Mo2N [R-3m], at 8 GPa | HSE06 | V/N 11.5 Å³ per atom [expt.: Mo2N (I41/amd) at ambient pressure: volume 11.76 Å³/atom (diffraction)]
monoclinic In4NP3 [#8] | PET-OMat-S (machine-learned potential) | V/N 23.5 Å³ per atom
monoclinic Rb2SrCd2S4 [#12], (001) biaxial strain, ε = -2% | PET-OMAD-S (machine-learned potential) | V/N 27.1 Å³ per atom
beta-Ga2O3 [C2/m], -1% biaxial strain in the (001) plane | LDA | V/N 10.3 Å³ per atom [expt.: unstrained Ga2O3 (C2/m): volume 10.44 Å³/atom (273 K, diffraction)]